Computed values

| Compound | Space group | System | Theory | Remark | Result | expt. |
|---|---|---|---|---|---|---|
| AgAlGeSe₄ | I4̄ | - | r2SCAN+rVV10 | - | volume 24.8 Å³ per atom | - |
| Y₂Mo₃O₁₂ (yttrium molybdate) | Pba2 | - | DFT-r2SCAN | - | volume 16.6 Å³ per atom | volume = 16.54 Å³/atom (293 K, diffraction) |
| Be₈Cd₇PbGe₁₆P₃₂ | I4̄ | - | HSEsol | - | calculated band gap 0.41 eV | - |
| Sc₆IrO₁₂ | R3̄ | - | r2SCAN+rVV10 | - | bulk modulus 182 GPa | - |
| distorted antiperovskite Ca₃AsN | - | neutral missing N atom (V_N) | DFT-r2SCAN | - | change of the net moment by a vacancy 0.00 μB | - |
| ordered In₀.₅Al₀.₅O | Pna2₁ | - | DFT-r2SCAN | - | magnetic moment 0.00 μB per atom | - |
| PdBr | R3̄m | - | r2SCAN+rVV10 | - | exfoliation energy 19.6 meV/Å² | - |
| YB₁₂ (yttrium dodecaboride) | Fm3̄m | (110) face | DFT-r2SCAN | - | surface energy 2.65 J/m² | - |
| L12 Pt₃Ag | - | neutral missing Pt atom (V_Pt) | r2SCAN+rVV10 | - | change of the net moment by a vacancy 0.00 μB | - |
| GdV₃O₉ | P2₁/m | - | DFT-HSE06 | - | calculated least direct gap 2.00 eV; calculated band gap with spin-orbit coupling 2.00 eV | - |
| InAlSe₃ (0001) | P6₁ | - | r2SCAN+rVV10 | may be polar | surface energy 0.50 J/m² | - |
| Pr₂Ni₂Au | Cmmm | - | DFT-r2SCAN | - | volume 21.0 Å³ per atom | - |
| Li₅Mn₂Fe₃O₁₀ | C2/c | - | r2SCAN+U | - | volume 9.0 Å³ per atom | - |
| stibnite (antimony sulfide) | - | - | r2SCAN+rVV10 | - | density 4.56 g/cm³; energy above competing phases -68 meV/atom; cohesive energy 3.28 eV/atom | density = 4.64 g/cm³ (orthorhombic), cohesive energy = 3.12 eV per atom (heats of formation) |
| alpha-thorium dicarbide | - | - | r2SCAN+rVV10 | - | shear modulus 55 GPa; Young's modulus 144 GPa | - |
| Cu₇Sb | P2₁/m | - | DFT-r2SCAN | - | volume 12.9 Å³ per atom | - |
| Ag₂₆CrF₂₇ | Fm3̄m | - | DFT-r2SCAN | - | volume 14.8 Å³ per atom | - |
| Ca₆Ga₇O₁₆ | I4̄3d | - | DFT-r2SCAN | - | density 3.53 g/cm³; energy above competing phases 46 meV/atom; cohesive energy 5.22 eV/atom; states at Fermi level 0.06 per eV per atom | - |
| La₆P₅ | C2/m | - | r2SCAN+rVV10 | - | formation energy -1.66 eV per atom | - |
| rocksaline MgMoN₂ | - | - | TASK | - | calculated excess of the least direct gap over the band gap in TASK 0.98 eV | - |
| Li₂Cu₅Si₄O₁₄ | P1̄ | - | r2SCAN+U | - | formation energy -2.10 eV per atom | - |
| Y₄Pd₁₂P | Im3̄m | - | DFT-r2SCAN | - | shear modulus 39 GPa; Young's modulus 106 GPa | - |
| Rb2CuTaS4 | Fddd | - | DFT-r2SCAN | - | formation energy -1.28 eV per atom | - |
| Ba(C2H2O4)(C2O4)·2H2O | C2/c | - | DFT-r2SCAN | - | depth of the self-trapped hole's level 3.49 eV; hole self-trapping energy 1.40 eV | - |